{"compound": "HfRuBr6", "space_group": "P-31m, No. 162", "method": "r2SCAN+D3(BJ)", "highest zone-centre vibration of the computed cell [cm⁻¹]": 248.8}
{"compound": "SrLuCuSe2S", "space_group": "Cmc2_1, No. 36", "method": "hybrid DFT (HSE06)", "highest zone-centre vibration of the computed cell [cm⁻¹]": 267.8, "energy of mixing from SrLuCuSe3 and SrLuCuS3 in the Cmcm structure [meV/atom]": 7.644}
{"compound": "Au2ZnGeSe4", "space_group": "I-4", "method": "DFT (r2SCAN)", "highest zone-centre vibration of the computed cell [cm⁻¹]": 248.2}
{"compound": "Rb3LuBr5Cl", "space_group": "P1, No. 1", "method": "DFT (r2SCAN)", "highest zone-centre vibration of the computed cell [cm⁻¹]": 244.3, "energy of mixing from Rb3LuCl6 and Rb3LuBr6 in the R-3 structure [meV/atom]": -2.893}
{"compound": "La4Sn3PbO4", "space_group": "I4mm, No. 107", "method": "DFT (r2SCAN)", "highest zone-centre vibration of the computed cell [cm⁻¹]": 509.2, "energy of mixing from LaSnO and LaPbO in the P4/nmm structure [meV/atom]": 2.173}
{"compound": "Fr2K2OCl2", "space_group": "I4/mmm", "method": "PET-MAD-S 1.6 (machine-learned potential)", "highest zone-centre vibration of the computed cell [cm⁻¹]": 257.9}
{"compound": "Al3InP3Sb", "space_group": "Pmm2", "method": "hybrid DFT (HSE06)", "highest zone-centre vibration of the computed cell [cm⁻¹]": 442.6, "energy of mixing from In4P3Sb and Al4P3Sb in the Pmm2 structure [meV/atom]": 6.717}
{"compound": "Sc2FeRu", "space_group": "P4/mmm", "method": "MACE-MPA-0 (machine-learned potential)", "highest zone-centre vibration of the computed cell [cm⁻¹]": 213.0}
{"compound": "Zn2SeSF2", "space_group": "P1", "method": "DFT (r2SCAN)", "highest zone-centre vibration of the computed cell [cm⁻¹]": 517.1, "energy of mixing from ZnSeF and ZnSF in the C2 structure [meV/atom]": 2.833}
{"compound": "Y4Lu2WO12", "space_group": "P-1, No. 2", "method": "DFT (r2SCAN)", "highest zone-centre vibration of the computed cell [cm⁻¹]": 800.5, "energy of mixing from Y6WO12 and Lu6WO12 in the R-3 structure [meV/atom]": 0.517}
{"compound": "RbCdIrBr5Cl", "space_group": "P1, No. 1", "method": "DFT (r2SCAN)", "highest zone-centre vibration of the computed cell [cm⁻¹]": 293.2, "energy of mixing from RbCdIrCl6 and RbCdIrBr6 in the P312 structure [meV/atom]": -0.487}
{"compound": "ordered Ba0.5Sr0.5Ca2P2", "space_group": "C2/m, No. 12", "method": "hybrid DFT (HSE06)", "highest zone-centre vibration of the computed cell [cm⁻¹]": 270.4, "energy of mixing from BaCa2P2 and SrCa2P2 in the P-3m1 structure [meV/atom]": 5.589}
{"compound": "WPd3", "space_group": "Fmmm, No. 69", "method": "PET-OMat-S (machine-learned potential)", "highest zone-centre vibration of the computed cell [cm⁻¹]": 229.9}
{"compound": "YBiSe2F2", "space_group": "Pm, No. 6", "method": "rVV10", "highest zone-centre vibration of the computed cell [cm⁻¹]": 359.4, "energy of mixing from BiSeF and YSeF in the P3m1 structure [meV/atom]": -15.01}
{"compound": "Mg3HfZr2Ir3In3", "space_group": "Imm2, No. 44", "method": "hybrid DFT (HSE06)", "highest zone-centre vibration of the computed cell [cm⁻¹]": 318.2, "energy of mixing from MgZrIrIn and MgHfIrIn in the F-43m structure [meV/atom]": -0.405}
{"compound": "Ba2SH2", "space_group": "I4/mmm, No. 139", "method": "vdW-DF3-opt2", "highest zone-centre vibration of the computed cell [cm⁻¹]": 920.6}
{"compound": "GeO", "space_group": "P2_1/m, No. 11", "method": "r2SCAN+rVV10", "highest zone-centre vibration of the computed cell [cm⁻¹]": 510.7}
{"compound": "2H-GaCuO2", "space_group": "P6_3/mmc, No. 194", "method": "DFT (r2SCAN)", "highest zone-centre vibration of the computed cell [cm⁻¹]": 769.6}
{"compound": "Ca6CuAu2Bi3", "space_group": "Immm, No. 71", "method": "DFT (r2SCAN)", "highest zone-centre vibration of the computed cell [cm⁻¹]": 191.7, "energy of mixing from Ca2AuBi and Ca2CuBi in the Fm-3m structure [meV/atom]": -0.069}
{"compound": "ordered Cd0.5Hg0.5Se0.25S0.5Te0.25", "space_group": "Pm, No. 6", "method": "DFT (r2SCAN)", "highest zone-centre vibration of the computed cell [cm⁻¹]": 258.8, "energy of mixing from Cd2Hg2Se3Te and Cd2Hg2S3Te in the Pm structure [meV/atom]": 0.248}
{"compound": "BSeCl", "space_group": "Amm2, No. 38", "method": "r2SCAN+D3(BJ)", "highest zone-centre vibration of the computed cell [cm⁻¹]": 1024}
{"compound": "Ti3AlC", "space_group": "Pm-3m", "experiment": "Poisson's ratio = 0.25 (powder)", "method": "DFT-PBEsol", "highest zone-centre vibration of the computed cell [cm⁻¹]": 709.1, "Poisson's ratio (Hill average)": 0.227, "longitudinal speed of sound in a polycrystal [km/s]": 8.486, "transverse speed of sound in a polycrystal [km/s]": 5.042, "elastic Debye temperature [K]": 686.4}
{"compound": "LaYO2Se", "space_group": "I4mm, No. 107", "method": "DFT-PBEsol", "highest zone-centre vibration of the computed cell [cm⁻¹]": 591.0}
{"compound": "RbVCl3", "space_group": "P63/mmc", "experiment": "ordered moment = 2.3 μB (for V, extrapolated to 0 K)", "method": "DFT (r2SCAN)", "remark": "not the ground state; doubtful: the run may have ended in a false, metastable or unconverged electronic or spin state", "highest zone-centre vibration of the computed cell [cm⁻¹]": 307.0, "largest spin moment on one atom [μB]": 1.964}
{"compound": "Mg4CdZnO6", "space_group": "Pm, No. 6", "method": "hybrid DFT (HSE06)", "highest zone-centre vibration of the computed cell [cm⁻¹]": 690.7, "energy of mixing from Mg5ZnO6 and Cd5ZnO6 in the P-4m2 structure [meV/atom]": 11.27}
{"compound": "Cu2CdSnSe2S2", "space_group": "Fmm2, No. 42", "method": "DFT (r2SCAN)", "highest zone-centre vibration of the computed cell [cm⁻¹]": 314.3, "energy of mixing from Cu2CdSnSe4 and Cu2CdSnS4 in the I-42m structure [meV/atom]": 5.409}
{"compound": "3R-CuAlO2", "method": "PET-OMat-S (machine-learned potential)", "highest zone-centre vibration of the computed cell [cm⁻¹]": 727.9}
{"compound": "ordered Mo0.75W0.25O3", "space_group": "Cm, No. 8", "method": "hybrid DFT (HSE06)", "highest zone-centre vibration of the computed cell [cm⁻¹]": 1060}
{"compound": "InSeI", "space_group": "C2/m, No. 12", "method": "r2SCAN+D3(BJ)", "highest zone-centre vibration of the computed cell [cm⁻¹]": 223.6}
{"compound": "HfTiP", "space_group": "P4/nmm, No. 129", "method": "MACE-MPA-0 (machine-learned potential)", "highest zone-centre vibration of the computed cell [cm⁻¹]": 332.1}
{"compound": "Pt4Ni", "space_group": "I4/m, No. 87", "method": "EAM (force field)", "highest zone-centre vibration of the computed cell [cm⁻¹]": 197.1}
{"compound": "Cs2K2OAt2", "space_group": "I4/mmm, No. 139", "method": "hybrid DFT (HSE06)", "highest zone-centre vibration of the computed cell [cm⁻¹]": 266.4}